{"formula": "delafossite CuCrO2", "case": "(01-12) face", "xc": "RPBE", "E_ads of OH (RPBE) [eV]": 0.18}
{"formula": "Ba2Ni9B6", "sg": "R-3m", "xc": "r2SCAN", "volume [Å3/atom]": 12.2, "measured": "Ba2Ni9B6 (R-3c): volume = 12.41 Å³/atom (diffraction)"}